First-principles data

* Pd2USi2 (space group I4/mmm), +2.4% (001) biaxial strain: MACE-MPA-0 (machine-learned potential) volume 17.5 Å³/atom; vs experiment: unstrained Pd2USi2 (I4/mmm): volume 17.67 Å³/atom (diffraction)
* Hf2VS4Se2 (space group Cm): rev-vdW-DF2 volume 21.3 Å³/atom
* InPSTe2 (space group Imm2): PBEsol volume 25.4 Å³/atom
* GaInS3 (space group P61): PBEsol volume 23.2 Å³/atom
* YbSbO4 (space group I41/amd): PET-OMat-S (machine-learned potential) volume 14.5 Å³/atom
* Sb2S2Te (space group I4/mmm): SCAN+rVV10 volume 25.3 Å³/atom
* LiCoSi2O6 (space group R3): r2SCAN volume 7.9 Å³/atom
* In3AlCd2O8 (space group R-3m): MACE-MPA-0+D3(BJ) (machine-learned potential) volume 13.2 Å³/atom
* Pt2In (space group P63/mmc), at 5 GPa: HSE06 volume 16.4 Å³/atom
* Sn3SrBa2O9 (space group Cmmm): rigid-ion Morse (force field) volume 13.8 Å³/atom
* IrSc2Mg (space group P4/mmm), -0.5% (110) biaxial strain: vdW-DF-C09 volume 19.8 Å³/atom
* PtSnHfTe6 (space group P3m1), at 3 gigapascals: r2SCAN+D3(BJ) volume 27.3 Å³/atom